HSE06+D3 run on AgH4WNTe4 (space group #82) finished: calculated direct band gap = 1.347 eV
rev-vdW-DF2 run on SbSe2 (space group #12), keeping the AsSe2 lattice (remark: doubtful: it relaxed to a cell whose proportions differ from the given one's by over 8%) finished: calculated direct band gap = 0.533 eV
DD-r2SCANH run on C3HClS3 (space group #14) finished: calculated direct band gap = 4.071 eV
SG4 run on ordered Cd0.6Zn0.4Se (space group #44) finished: calculated direct band gap = 0.697 eV [measured: Cd0.6Zn0.4Se (alloy, hexagonal wurtzite, P63mc): band gap 2.2 eV (film, 300 K, optical transmission)]
DD-RSH-CAM run on ScY3O6 (space group #148), at 8 gigapascals finished: calculated direct band gap = 7.734 eV
r2SCAN run on Sc3In2Al2N7 (space group R3m) finished: calculated direct band gap = 1.833 eV
HSE12 run on NbSe2Cl2, nanosheet finished: calculated direct band gap = 2.468 eV
HSE06 run on LuCsTe2 (space group #194) finished: calculated direct band gap = 2.762 eV, G_H = 17.34 GPa, VRH Young's modulus = 43.34 GPa, elastic stiffness c11 = 50.25 GPa, elastic stiffness c12 = 17.56 GPa, elastic stiffness c13 = 17.05 GPa
HSE06 run on HfLuNO2 (space group #74) finished: calculated direct band gap = 1.791 eV, median optical transition energy E_med = 7.989 eV
HSE06 run on CuHg2GaTe4 (space group I-42m) finished: calculated direct band gap = 0.532 eV
HSE06 run on HfSiO4 (space group I41/amd), -0.5% biaxial strain in the (001) plane finished: calculated direct band gap = 7.711 eV, strain energy E_s = 0.845 meV/atom, average of the two in-plane principal stresses (tension taken as positive) = -2.196 GPa
PBEsol run on ordered Sr5N2Se0.5S1.5 (space group #1), biaxially strained by -3% in the (010) plane finished: calculated direct band gap = 0.947 eV
HSE06 run on ordered LiTaSe0.5Te1.5 (space group #156), at 4 gigapascals finished: calculated direct band gap = 1.332 eV
HSE12s run on MgZn2HgTe4 (space group I-4) finished: calculated direct band gap = 1.780 eV
r2SCAN run on Ca2SnO4 (space group Pbam) finished: calculated direct band gap = 3.469 eV [measured: band gap 5.05 eV]
HSE06 run on Al4SSe5 (space group C2/m) finished: calculated direct band gap = 1.420 eV